First-principles data

Calculations on the (0001) surface of corundum-type indium(III) oxide (7.2 Å thick film) with HSE yield a calculated min. direct gap of 3.065 eV. When bulk In2O3 (Ia-3) is measured, the optical gap is 3.7 eV (roughly, the onset of strong absorption, above a weak onset, at an unstated temperature).
Calculations on ordered Sc0.75Al0.25N in #12 with HSEsol yield a calculated min. direct gap of 2.394 eV.
Calculations on the (111) surface of diamond (carbon) (10.3-Å-thick slab passivated with hydrogen) with PW91 yield a calculated min. direct gap of 2.803 eV. Experiment gives bulk C (diamond, Fd-3m) a smallest direct gap of 7.3 eV (Γ25'v to Γ15c).
With r2SCAN+D3(BJ), we obtain for a sheet of gamma-GaSe in R3m (4 layers) a calculated min. direct gap of 1.569 eV. As measured, GaSe (R3m) has a band gap of 2.3 eV (film, doped, 3 layers, 77 K, Scanning tunnelling spectroscopy).
With PBE+D3(BJ), we obtain for the (110) surface of AlN in Fm-3m (5.7 Å film) a calculated min. direct gap of 0.761 eV. As measured, AlN (F-43m) has a smallest direct gap of 5.93 eV (film, spectroscopic ellipsometry).
Calculations on the (001) surface of aluminium phosphate in #4 (4.5 Å thick film) with PBE0@PBE yield a calculated min. direct gap of 8.155 eV.
Calculations on the (10-10) surface of cadmoselite (cadmium selenide) (7.4 Å thick film) with PBE+D3(BJ) yield a calculated min. direct gap of 1.572 eV. As measured, bulk CdSe (P63mc) has a band gap of 1.74 eV (300 K).
With HSE06@PBE, we obtain for a two-dimensional crystal of ordered In0.5Ga0.5S in #164 (thickness of 2 layers) a calculated min. direct gap of 2.408 eV.